First-principles data

Q: What does DFT (r2SCAN) give for BiNbO4 (C2/c)?
A: The average volume per atom is 13.2 Å³ per atom.
In the lab, BiNbO4 (P-1) shows a volume of 13.55 Å³/atom (diffraction).

Task: estimate the HSE06+D3 result for ScSbTe3 (Pnma).
Answer: magnetic moment per atom 0.00 μ_B/atom

Q: What does DFT (r2SCAN) give for ytterbium telluride (P63/mmc, no. 194)?
A: The average volume per atom is 31.5 Å³ per atom.
Experiment gives YbTe (Fm-3m) a volume of 32.25 Å³/atom (diffraction).

Q: What does hybrid DFT (HSE06) give for boron oxide (Cc, no. 9)?
A: The average volume per atom is 7.2 Å³ per atom.
Measurements on B2O3 (P3121) find a volume of 9.05 Å³/atom (diffraction).

Q: What does DFT (r2SCAN) give for LiC5 (C2/m)?
A: The D_calc is 2.24 g/cm3, the formation energy ΔE_cp relative to the most competing phases is 18 meV per atom, the cohesive energy (E_coh) is 6.62 eV per atom and the electronic DOS g(E_F) is 0.16 per eV per atom.

Task: estimate the Boltzmann equation in r2SCAN+U, with O's mass set to 40 result for delafossite RhCuO2 (R-3m, no. 166) (temperature: 300, mass of: O, mass: 40.0).
Answer: relative coherence contribution to the lattice thermal conductivity at 300 K (BTE, r2SCAN+U, mass of one element modified) 0.19 %, four-phonon scattering fraction for heat-carrying phonons at 300 K (BTE, r2SCAN+U, one element's mass changed) 20.8 %, mean free path above which phonons carry half of the heat at 300 K (Boltzmann transport equation, r²SCAN+U, altered mass for one element) 55.3 nm, lattice thermal conductivity along the a axis at 300 K from the Boltzmann transport equation using r²SCAN+U, with the mass of one element altered 48.18 W m-1 K-1, lattice thermal conductivity along the b axis at 300 K (BTE, r2SCAN+U) with the atomic mass of one element modified 48.18 W m-1 K-1 and phonon thermal conductivity in the c direction at 300 K from the BTE with r2SCAN+U force constants and an artificial mass for one element 42.68 W m-1 K-1

Task: estimate the Boltzmann equation in PET-MAD, on a structure that the potential relaxed and DFT didn't result for Cs4GaAlBi4 (Pnma) (temperature: 300).
Answer: direction-averaged lattice thermal conductivity at 300 K from the phonon BTE with a machine-learning interatomic potential 0.24 W m-1 K-1, κ_ph at 300 K along the most thermally conductive direction, from the BTE using a machine learning potential (MLP) 0.27 W m-1 K-1, κ_L along the lowest-κ direction at 300 K (MLIP, BTE) 0.22 W m-1 K-1, ratio of maximum to minimum directional lattice thermal conductivity at 300 K from the Boltzmann transport equation with a machine learning interatomic potential 1.24, mean phonon thermal conductivity κ_ph at 300 K for isotopically pure material (Boltzmann transport, machine-learned force field) 0.25 W m-1 K-1 and average phonon linewidth-to-frequency ratio at 300 K from the Boltzmann transport equation with a machine-learned interatomic potential 3.20 %

Task: estimate the DFT (r2SCAN) result for Ta4ZrN6 (P6322, no. 182).
Answer: D_calc 11.98 g/cm3, formation energy ΔE_cp relative to the most competing phases -39 meV per atom, cohesive energy (E_coh) 7.50 eV per atom and electronic DOS g(E_F) 0.03 per eV per atom

Q: What does r2SCAN+rVV10 give for CdSb2S4 (C2/m)?
A: The formation energy is -0.43 eV per atom.

Task: estimate the hybrid DFT (HSE06) result for Li2ZnGeS4 (I-4).
Answer: computed E_g (direct) 4.00 eV and computed fundamental gap including spin–orbit effects 3.89 eV
In the lab, Li2ZnGeS4 (α, orthorhombic) shows a band gap of 4.07 eV. In the lab, Li2ZnGeS4 (β, monoclinic, Pc) shows a band gap of 3.49 eV.

Task: estimate the r2SCAN, from the optical spectrum result for VMg3O2N2 (R-3m, no. 166).
Answer: Drude plasma energy ħω_p 0.92 eV

Q: What does DFT (r2SCAN) give for LiCaO (P4/nmm)?
A: The average volume per atom is 15.4 Å³ per atom.

Task: estimate the perturbation theory (r2SCAN) result for In13Cs3As10 (R3m, no. 160) (temperature: 600, bands: hse06, carriers: holes, doping: 19).
Answer: AMSET input high-frequency relative permittivity 13.4

Q: What does DFT (r2SCAN) give for Sn2Ba (P-3m1, no. 164)?
A: The magnetic moment per atom is 0.00 μ_B/atom.

Task: estimate the DFT (r2SCAN) result for Rh2PtLaO6 (Cmmm, no. 65) (remark: the magnetic order is undecided).
Answer: magnetic moment per atom 0.05 μ_B/atom

Task: estimate the DFT (r2SCAN) result for V3Ti2C5 (C2/m, no. 12).
Answer: average volume per atom 9.3 Å³ per atom